{"formula": "Ni2CuAgIn2", "sg": "No. 38", "xc": "MACE-MPA-0 (machine-learned potential)", "atomic volume [Å3/atom]": 18.0}
{"formula": "BaSr2Lu2O6", "sg": "I4/mmm", "xc": "MACE-MPA-0+D3(BJ) (machine-learned potential)", "atomic volume [Å3/atom]": 17.1}
{"formula": "PbGeAs2", "sg": "No. 122", "case": "at 4 GPa", "xc": "r2SCAN", "atomic volume [Å3/atom]": 24.2}
{"formula": "Sr2CuN2O8", "sg": "No. 12", "xc": "r2SCAN", "atomic volume [Å3/atom]": 12.9}
{"formula": "WRu6Ti5", "sg": "No. 65", "xc": "PBEsol", "atomic volume [Å3/atom]": 14.2}
{"formula": "n = 3 Ruddlesden–Popper Sr4Ti3O10", "case": "at 12 GPa", "xc": "PET-MAD-S 1.6 (machine-learned potential)", "atomic volume [Å3/atom]": 11.8}
{"formula": "ZrSi5CGe5", "sg": "No. 156", "xc": "r2SCAN", "atomic volume [Å3/atom]": 19.9}
{"formula": "Pd4Pt3", "sg": "No. 44", "xc": "PBEsol", "atomic volume [Å3/atom]": 14.7}
{"formula": "In3Bi3Se7S", "sg": "No. 160", "case": "(11-20)-plane biaxial strain: +1.5%", "xc": "PET-MAD-S 1.6 (machine-learned potential)", "atomic volume [Å3/atom]": 30.8}
{"formula": "C22H24S2", "sg": "P-1", "case": "at 1.5 GPa", "xc": "rVV10", "atomic volume [Å3/atom]": 8.3, "measured": "C22H24S2 (P-1) at ambient pressure: volume = 9.79 Å³/atom (300 K, diffraction)"}
{"formula": "Cd2CrAl3O8", "sg": "No. 166", "xc": "r2SCAN", "atomic volume [Å3/atom]": 10.7}
{"formula": "RbCrVCl6", "sg": "No. 163", "case": "(0001)-plane biaxial strain: +0.5%", "xc": "MACE-MPA-0 (machine-learned potential)", "atomic volume [Å3/atom]": 29.5}